{"formula": "Ta2WSiC4", "sg": "P3m1", "case": "ε_biax = -0.8% in the (0001) plane", "xc": "HSE06 hybrid DFT", "calculated band gap [eV]": 0.00}
{"formula": "AuAlSe2O8", "sg": "C2/m", "xc": "DD-r2SCANH", "calculated band gap [eV]": 4.98}
{"formula": "wurtzite InN", "sg": "P63mc", "case": "-2.4% uniaxial strain along [11-20]", "experiment": "unstrained InN (P63mc): band gap = 0.7 eV (photoluminescence)", "xc": "vdW-DF2", "calculated band gap [eV]": 0.00}
{"formula": "AlSiTe", "sg": "R-3m", "case": "under +3% shear between [1-100] and [0001]", "xc": "HLE17", "calculated band gap [eV]": 1.72}
{"formula": "N4S5", "sg": "P2_1", "xc": "r2SCAN+D3(BJ)", "calculated band gap [eV]": 0.86}
{"formula": "ZrRu2In", "sg": "Cmmm", "xc": "AM05", "calculated band gap [eV]": 0.00}
{"formula": "Nb2S5", "sg": "C2/c", "xc": "HSE06 hybrid DFT", "calculated band gap [eV]": 0.94}
{"formula": "yttrium sulfide", "sg": "C2/m", "experiment": "Y2S3 (monoclinic, P21/m): band gap = 2.58 eV", "xc": "M08-HX", "calculated band gap [eV]": 4.80}
{"formula": "AuInSe2", "sg": "R-3m", "xc": "M06-SX", "calculated band gap [eV]": 1.06}
{"formula": "WV3N4", "sg": "Pmm2", "case": "on the lattice of WMo3N4", "xc": "HSE06 hybrid DFT", "calculated band gap [eV]": 0.00}
{"formula": "Hf3Nb5Ru4", "sg": "I4/mmm", "case": "+1% [001] uniaxial strain", "xc": "DFT (PBEsol)", "calculated band gap [eV]": 0.00}
{"formula": "HgAt2", "sg": "P4_2/nmc", "xc": "RS-DDH", "calculated band gap [eV]": 1.33}
{"formula": "Ru3Pd3Ge2Si", "sg": "P-6", "xc": "HSE06 hybrid DFT", "calculated band gap [eV]": 0.00}
{"formula": "lead(II) oxide", "sg": "I4/m", "case": "under +1.2% shear between [100] and [001]", "experiment": "unstrained PbO (α-PbO litharge, tetragonal, P4/nmm): band gap = 1.92 eV", "xc": "HSE06 hybrid DFT", "remark": "doubtful: the k-points may have missed a band edge, or a crossing of bands", "calculated band gap [eV]": 2.09}
{"formula": "HfVCN", "sg": "Pmn21", "xc": "HSE06 hybrid DFT", "calculated band gap [eV]": 0.00}
{"formula": "MnCr2Se4", "sg": "P-1", "case": "ε_biax = -2% in the (001) plane", "xc": "HISS", "remark": "doubtful", "calculated band gap [eV]": 1.71}
{"formula": "MgZnSeS", "sg": "I41md", "xc": "HSE06 hybrid DFT", "calculated band gap [eV]": 1.52}
{"formula": "AgGaSe2O8", "sg": "C2/m", "case": "ε_biax = -3% in the (001) plane", "xc": "DFT (PBEsol)", "remark": "doubtful: two programs disagree under PBEsol", "calculated band gap [eV]": 1.19}
{"formula": "K2Ta2SeS3", "sg": "P3m1", "xc": "DD-RSH-CAM+SOC", "calculated band gap [eV]": 1.15}
{"formula": "Rb6OTe2", "sg": "Fm-3m", "xc": "N12", "calculated band gap [eV]": 1.25}
{"formula": "WMo3S6Te2", "sg": "P3m1", "case": "ε_biax = +2.4% in the (0001) plane", "xc": "r2SCAN+rVV10", "remark": "doubtful: the gap is so narrow that the bands may be crossed or inverted", "calculated band gap [eV]": 0.14}
{"formula": "Ba2CN2Br2", "sg": "C2/m", "case": "(001) plane strained biaxially by -1.5%, remaining dimensions unchanged", "xc": "r2SCAN+D4", "calculated band gap [eV]": 4.46}
{"formula": "Hg2Zn3S2Te3", "sg": "R3m", "xc": "vdW-DF3-opt2", "calculated band gap [eV]": 0.00}
{"formula": "1T-VTe2", "sg": "P-3m1", "case": "+2.25% shear strain between [1-100] and [11-20]", "xc": "HSE06+D3(BJ)", "calculated band gap [eV]": 0.00}